Simulation summary

crystal & symmetry & system & measured & functional & result \\
\hline
α-molybdenum disilicide & I4/mmm, no. 139 & - & - & r2SCAN+rVV10 & bandwidth of hyperbolic dispersion 0.00 eV; metric chroma (C*) 6; L* value 74; CIELAB red–green component 0.00; b* color value (+ yellow, − blue) -6; smallest principal plasma frequency ħω_p 2.16 eV \\
BaHo2O4 & Pnma, no. 62 & - & - & r2SCAN, Reuss's bound at 300 K & r2SCAN Reuss-averaged bulk modulus at 300 K 124.7 GPa \\
K3Y2V3O12 & Ia-3d, no. 230 & - & - & r2SCAN & net magnetization 0.00 Bohr magnetons per atom \\
Mg3ScO3N & P4/mmm, no. 123 & - & - & HSE06 & net magnetization 0.00 Bohr magnetons per atom \\
SbAsOS2 & P2_1/c, no. 14 & - & - & r2SCAN & volume per atom 21.2 Å³ per atom \\
monoclinic titanium niobium oxide & - & - & - & r2SCAN & volume per atom 13.4 Å³ per atom \\
BaPd2Cd2 & P4/mmm, no. 123 & - & - & r2SCAN & volume per atom 24.2 Å³ per atom \\
ZrPdCuBi & F-43m, no. 216 & - & - & r2SCAN & volume per atom 18.8 Å³ per atom \\
PbBeF4 & I-42m & - & - & r2SCAN+rVV10 & calculated E_g 5.35 eV \\
CuGe2P2 & I4_1/amd, no. 141 & compare: mixture & - & RPBE against the same mixture & RPBE reaction energy for formation from the competing phases 45 meV/atom \\
Ca3B2C4N4 & C2/m, no. 12 & - & - & r2SCAN+rVV10 & static k value 11.6 \\
CaIn7Sn & Cm, no. 8 & - & - & r2SCAN & E_f -0.17 eV/atom \\
Sr2Pt2In & C2/c, no. 15 & - & - & r2SCAN & flat-surface solar absorptance 44 %; plasmonic quality factor −ε_1/ε_2 at 250 nm 0.21; R(250 nm) 39 %; light transmittance τ_v of a layer of thickness 10 nm under daylight illumination 31 % \\
K3ScSi2O7 & P63/mmc & - & - & r2SCAN & electronic contribution to the dielectric constant 2.76; lowest optical phonon frequency 22 cm^-1; highest zone-centre phonon wavenumber with the longitudinal-optical (LO) correction 1091 cm^-1; 1/ε_∞ − 1/ε_0 0.245 \\
CaGaBr3 & R-3, no. 148 & - & - & HSE06 & calculated smallest direct gap 4.10 eV \\
CsSH & I4/m & - & - & r2SCAN+rVV10 & density 3.65 g/cc; formation energy ΔE_cp relative to the most competing phases -198 meV/atom; E_coh 3.04 eV/atom \\
YbRhIn4 & Pmma, no. 51 & - & - & PBEsol, Reuss's bound at 300 K & PBEsol-calculated K_Reuss at 300 K 69.7 GPa \\
wurtsalt ZnZrN2 & - & - & - & r2SCAN & high-frequency dielectric constant ε_∞ (r2SCAN) 7.94 \\
double perovskite Cs2KBiCl6 & - & - & optical gap = 3.35 eV (powder, diffuse reflectance) & HSE06 & calculated E_g 4.99 eV \\
GdIrH2 & P6_3/mmc, no. 194 & - & - & r2SCAN & volume per atom 13.5 Å³ per atom \\
InGaS3 & Ama2 & - & InGaS3 (P61): band gap = 2.73 eV (imaging spectroscopic ellipsometry) & HSE06 & calculated smallest direct gap 2.97 eV \\
GePSe & C2, no. 5 & - & - & r2SCAN+rVV10 & CBM effective mass 0.86 m₀ \\
GaSnO(BO3) & Pmn2_1, no. 31 & - & - & r2SCAN+rVV10 & volume per atom 12.6 Å³ per atom \\
TiSnO4 & I-4m2, no. 119 & - & - & HSE06 & calculated E_g 3.96 eV \\
Y2Ni2Al & Immm, no. 71 & - & - & r2SCAN, from the Fermi surface & direction-averaged plasma frequency 3.84 eV \\
Hg2CdTe2I2 & I2_12_12_1, no. 24 & temperature: 300 & - & Boltzmann equation in PET-MAD, on a structure that the potential relaxed and DFT didn't & average κ_L at 300 K (MLIP, BTE) 0.22 W m⁻¹ K⁻¹; maximum directional lattice thermal conductivity κ_lat at T = 300 K (BTE with MLIP force constants) 0.26 W m⁻¹ K⁻¹; smallest eigenvalue of κ_lat (ML potential, phonon BTE, T = 300 K) 0.18 W m⁻¹ K⁻¹; κ_ph anisotropy ratio (max/min, 300 K, MLFF + BTE) 1.45; κ_L,avg (300 K, isotopically pure, BTE, MLIP) 0.22 W m⁻¹ K⁻¹; avg. phonon linewidth/frequency (300 K, BTE, ML potential) 6.8 % \\
ScHICl & Cmc21 & - & - & HSE06 with spin-orbit coupling & CB-edge spin splitting Δ_c from HSE06 10 meV; HSE06+SOC band gap 3.08 eV; HSE06 spin splitting at the valence band maximum 2 meV; HSE06 valence-band-edge Rashba constant 0.12 eV Å; direct–fundamental bandgap difference ΔE_g in HSE06 with SOC 0.16 eV; valley splitting at the valence band maximum (HSE06) 0.000 meV \\
lithium hexafluorosilicate & P312, no. 149 & - & - & r2SCAN, of the electrons alone, at long wavelengths & refractive index 1.386; double refraction 0.014 \\
Li4Sc2Si2O9 & P1, no. 1 & - & - & the Bethe-Salpeter equation (on r2SCAN's bands) & BSE binding energy of the lowest singlet exciton 1.421 eV; splitting between the lowest singlet and the first non-dark singlet 0.000 meV; exciton singlet–triplet splitting 151.5 meV \\
C15 LaPt2 & Fd-3m, no. 227 & - & - & PBEsol & Allen–Dynes log-average phonon frequency (SOC included) 10.6 meV; λ⟨ω²⟩ with SOC 31 meV² \\
Li2Pt2CuZn & P-6m2, no. 187 & - & - & PBEsol & density 11.27 g/cc; electronic density of states at the Fermi level N(E_F) 0.224 per eV per atom \\
alpha-magnesium antimonide & - & - & - & r2SCAN+rVV10 & net magnetization 0.00 Bohr magnetons per atom \\